{"formula": "HfGeO4", "sg": "P-421m", "xc": "AM05", "hole mass (harmonic mean over directions) [m_e]": 1.895}
{"formula": "O3 Y2", "sg": "No. 115", "experiment": "O3 Y2 (Ia-3): Poisson's ratio 0.307 (single crystal, Brillouin scattering), longitudinal speed of sound 6.876 km/s (polycrystal, 99.99% dense, ultrasonic pulse-echo), Debye temperature 460 K (approximate); O3 Y2 (cubic, Ia-3): transverse speed of sound 3.609 km/s (polycrystal, 298 K, resonance)", "xc": "PBEsol", "elastic constant C33 [GPa]": 212.6, "elastic constant C44 [GPa]": 27.70, "Poisson's ratio (Hill average)": 0.320, "longitudinal speed of sound in a polycrystal [km/s]": 6.080, "transverse speed of sound in a polycrystal [km/s]": 3.126, "elastic Debye temperature [K]": 419.7}
{"formula": "Ti2PtPdSi4", "sg": "Pm", "case": "at 2.5 GPa", "xc": "PBE", "density of states within about 0.2 eV of the Fermi level [states/eV per atom]": 0.433}
{"formula": "rock-salt HfC", "case": "uniaxially strained by +2% along [001]", "xc": "PBE", "calculated band gap [eV]": 0.0}